Computed values

At the BEEF-vdW level, CrOCl (Pmmn) shows a bulk modulus of 39 GPa. As measured, CrOCl (Pmmn) has a bulk modulus of 29 GPa (orthorhombic FeOCl-type layered ambient phase, single crystal, single-crystal x-ray diffraction in diamond anvil cell).
According to BEEF-vdW, TiAu2 (I4/mmm) has a spin moment of Ti of 0.61 μB.
At the AM05 level, NiB (Cmcm) shows a volume of 7.8 Å³ per atom. In experiments on NiB (Cmcm), the volume is 8.02 Å³/atom (diffraction).
At the DFT (r2SCAN) level, BaFeF4 (Cmc21) shows a spin moment of Fe of 3.36 μB. In the lab, BaFeF4 (Cmc21) shows an ordered moment of 4.2 μB (for Fe).